Computed values

## Ta5NbN6 (space group P-62m)
PET-OMat-S (machine-learned potential) results
K_0: 346 GPa

## Zn2SnGeP4 (space group I-4), at the lattice parameters of Cd2SnGeP4
HSE results
theoretical band gap: 1.2 eV

## Ca4Nb2S9 (space group P6_3/m)
LDA results
theoretical smallest direct gap: 1.527 eV

## iron monosilicide (FeSi) (space group P6/mmm), at the lattice parameters of FeGe
r2SCAN+SOC results
mean density of states in a window of roughly ±0.2 eV centred on E_F: 0.585 states/eV per atom
highest spin magnetic moment among all atomic sites: 2.294 μ_B
largest magnitude of the atomic orbital moment μ_L: 0.042 μ_B

## SrSnV2O8 (space group P-3m1)
r²SCAN results
remark: without LO-TO splitting
top zone-centre optical mode: 983 cm^-1

## GaAlN2 (space group P4/mmm), at a pressure of 3 GPa
PET-OMat-S (machine-learned potential) results
remark: without LO-TO splitting
top zone-centre optical mode: 640 cm^-1

## CuTlGeS4 (space group I-4)
HSE results
theoretical smallest direct gap: 1.554 eV

## YVN2 (space group R-3m), at the lattice parameters of YTaN2
SG4 results
mean density of states in a window of roughly ±0.2 eV centred on E_F: 0.563 states/eV per atom
mean Fermi velocity ⟨v_F⟩: 2.652 10⁵ m/s

## TaAlW6 (space group P4/mmm)
GGA-PBEsol results
electron-phonon resistivity at 300 K: 24 μΩ·cm

## SrCaZrPbO6 (space group R3), -1.6% uniaxial strain along [1-100]
GGA-PBEsol results
static dielectric constant ε_0: 21

## FrCs3I4 (space group Cmmm)
N12 results
shear modulus (VRH average): 3.93 GPa
isotropic Young's modulus in the Voigt–Reuss–Hill (VRH) scheme: 10.05 GPa
VRH Poisson's ratio: 0.279
speed of sound (longitudinal, polycrystalline): 1.819 km s⁻¹
isotropic aggregate V_S: 1.007 km s⁻¹

## CuAl2-type iron digermanide
PBEsol+SOC results
mean density of states in a window of roughly ±0.2 eV centred on E_F: 0.500 states/eV per atom
highest spin magnetic moment among all atomic sites: 1.331 μ_B
largest magnitude of the atomic orbital moment μ_L: 0.022 μ_B
measured: ordered moment 1.2 μB (for Fe)

## HfTiSe4 (space group Pmn2_1)
GGA-PBEsol results
elastic Debye temperature θ_D: 250.8 K

## Heusler Rh2CuSn
PET-OMAD-S (machine-learned potential) results
remark: without LO-TO splitting
top zone-centre optical mode: 206 cm^-1

## trifluorosilane (SiHF3) (space group Cmc2_1)
HSE06+D3 results
lowest optical-branch frequency at the BZ center (negative for an imaginary mode): 23.05 cm^-1

## HfNbRuCu (space group Pmmm)
HSE results
V/N: 16 Å³/atom

## Hf2VAu (space group P4/mmm)
GGA-PBEsol results
ΔH_f: -0.2 eV per atom

## NiAs-type cobalt monoantimonide
PET-OMAD-S (machine-learned potential) results
shear modulus (VRH average): 69.10 GPa
isotropic Young's modulus in the Voigt–Reuss–Hill (VRH) scheme: 177.3 GPa
elastic stiffness c11: 207.5 GPa
elastic stiffness c12: 107.3 GPa
elastic stiffness c13: 92.10 GPa
elastic stiffness c33: 229.3 GPa

## SrCd3C4N8 (space group R-3m)
PET-OMAD-S (machine-learned potential) results
lattice thermal conductivity (κ_xx + κ_yy + κ_zz)/3 at 300 K: 2.723 W m⁻¹ K⁻¹
phonon thermal conductivity perpendicular to the c-axis at 300 K: 2.582 W m⁻¹ K⁻¹
phonon thermal conductivity along the c-axis at 300 K: 3.004 W m⁻¹ K⁻¹
Tr(κ_L)/3 at 300 K with zero isotopic mass variance: 2.730 W m⁻¹ K⁻¹

## barium hexafluorogermanate (BaGeF6) (space group Fm-3m)
PET-MAD-S 1.6 (machine-learned potential) results
shear modulus (VRH average): 12.50 GPa
isotropic Young's modulus in the Voigt–Reuss–Hill (VRH) scheme: 34.55 GPa
elastic stiffness c11: 112.0 GPa
elastic stiffness c12: 17.17 GPa
elastic stiffness c44: 2.74 GPa
VRH Poisson's ratio: 0.382

## Mg3Sc4Ru (space group P4/mmm)
optB88-vdW results
mean density of states in a window of roughly ±0.2 eV centred on E_F: 0.840 states/eV per atom

## Na2InYIBr5 (space group P1)
r²SCAN results
remark: doubtful
electron band mass: 1.37 m0

## NbPt2 (space group Immm), +3% uniaxial strain along [010]
optB86b-vdW results
V/N: 16 Å³/atom
measured: unstrained NbPt2 (Immm): volume 15.60 Å³/atom (diffraction)

## ZrSnS2Te2 (space group P3m1), uniaxial strain ∥ [11-20]: +1.5%, transverse dimensions constant
HSE06+D3(BJ) results
theoretical band gap: 0.0 eV